Computed values

Au<sub>3</sub>In (Pm-3m) | r²SCAN | bulk modulus K 129 GPa
MgPtAu4 (Amm2) | r²SCAN | bulk modulus K 154 GPa
Gd4Cd2As5 (P-3m1) | r²SCAN | bulk modulus K 74 GPa
WCoSi (P4<sub>1</sub>22), non-spin-polarized | r²SCAN | bulk modulus K 302 GPa
MgGa4 (Cmmm) | GGA-PBE | bulk modulus K 49 GPa
VCrH2 (C2/m) | r²SCAN | bulk modulus K 97 GPa
LiNbB4 (C2/m) | r²SCAN | bulk modulus K 195 GPa
RbLiCrO<sub>4</sub> (P31c) | r2SCAN+rVV10 | bulk modulus K 36 GPa
FeBe<sub>4</sub>Al (F-43m), non-spin-polarized | r²SCAN | bulk modulus K 161 GPa
CsCuThTe3 (Cmcm) | r2SCAN+rVV10 | bulk modulus K 25 GPa
HfMo<sub>4</sub>Ge<sub>3</sub> (Ima2) | GGA-PBE | bulk modulus K 194 GPa
Li<sub>2</sub>FeN<sub>2</sub> (Ibam), non-spin-polarized | r2SCAN+rVV10 | bulk modulus K 108 GPa
Tm3Ag7In2 (P-3m1) | GGA-PBE | bulk modulus K 80 GPa
LiB (P6<sub>3</sub>/mmc) | GGA-PBE | bulk modulus K 71 GPa; vs experiment: bulk modulus 48 GPa
CrB (Pnma) | GGA-PBE | bulk modulus K 300 GPa; vs experiment: CrB (Cmcm): bulk modulus 269 GPa (powder, X-ray diffraction under hydrostatic compression)
LaIrIn<sub>5</sub> (P4/mmm), non-spin-polarized | r²SCAN | bulk modulus K 77 GPa
LiGdSi (P-62m) | r²SCAN | bulk modulus K 62 GPa
cubic Ag<sub>2</sub>O (Pn-3m) | GGA-PBE | bulk modulus K 70 GPa
cubic PdSe<sub>2</sub> | r²SCAN | bulk modulus K 91 GPa
Li<sub>2</sub>BO (P-3m1) | GGA-PBE | bulk modulus K 112 GPa
NbIrSi (F-43m) | r2SCAN+rVV10 | bulk modulus K 222 GPa
La<sub>3</sub>Cd (Pm-3m), non-spin-polarized | r²SCAN | bulk modulus K 37 GPa
Be<sub>3</sub>B<sub>2</sub>O<sub>3</sub>N<sub>2</sub> (Cmc2<sub>1</sub>) | GGA-PBE | bulk modulus K 265 GPa
HgPtS<sub>2</sub> (P2<sub>1</sub>/c) | r²SCAN | bulk modulus K 56 GPa